Calculated properties

plutonium sesquioxide (space group No. 164)
functional: DFT-r2SCAN
theoretical band gap: 0.43 eV

NaAgCu2O4 (space group C2/m)
functional: r²SCAN+rVV10
theoretical band gap: 0.16 eV

KAlTe$_2$ (space group No. 15)
functional: DFT-r2SCAN
density: 3.58 g/cm³
cohesive energy: 3.19 eV/atom

NbCo4Pt5 (space group Pmmm)
functional: DFT-PBE
magnetisation μ0M in PBE: 0.65 T

BeB$_2$O$_4$ (space group No. 9)
functional: DFT-r2SCAN
formation energy: -2.67 eV per atom

NaScO$_2$ (space group No. 194)
functional: DFT-r2SCAN
bulk modulus: 116 GPa

ZrPdAuIn (space group No. 216)
functional: DFT-r2SCAN
volume: 18.6 Å³ per atom

BaCuF$_2$ (space group No. 225)
functional: DFT-PBE
largest atomic moment: 0.32 μB
magnetisation: 0.00 T
size of the spin polarisation at Fermi level: 0.0 %
lead of parallel spins over the best other order: -14 meV per magnetic atom

B3 lithium chloride
functional: r²SCAN0
net magnetic moment: 0.00 μB per atom

silver iodide (space group No. 152)
functional: r²SCAN+rVV10
volume: 30.6 Å³ per atom
experiment: AgI (P6mm): volume 34.45 Å³/atom (diffraction)

alpha-PbBiVO$_5$
functional: DFT-r2SCAN
net magnetic moment: 0.00 μB per atom

Ra2YPaO6 (space group C2/m)
functional: DFT-r2SCAN
formation energy: -3.58 eV per atom